Task: estimate the DFT-r2SCAN result for CaAg (space group Pm3̄m, cubic).
Answer: ΔH_f -0.3 eV per atom
In the lab, CaAg (Cmcm) shows a formation enthalpy of -56 kJ/mol (by solution calorimetry).

Task: estimate the DFT-r2SCAN result for tau-Co₂₁Al₂B₆.
Answer: ΔH_f -0.2 eV per atom

Q: What does HSEsol give for Be8SnSi8Sb15 (space group C2)?
A: The ΔH_f is 0.1 eV per atom.

Q: What does r²SCAN+U+rVV10 give for BiMg₃Cr₈F₄₈ (space group P1, triclinic)?
A: The ΔH_f is -2.6 eV per atom.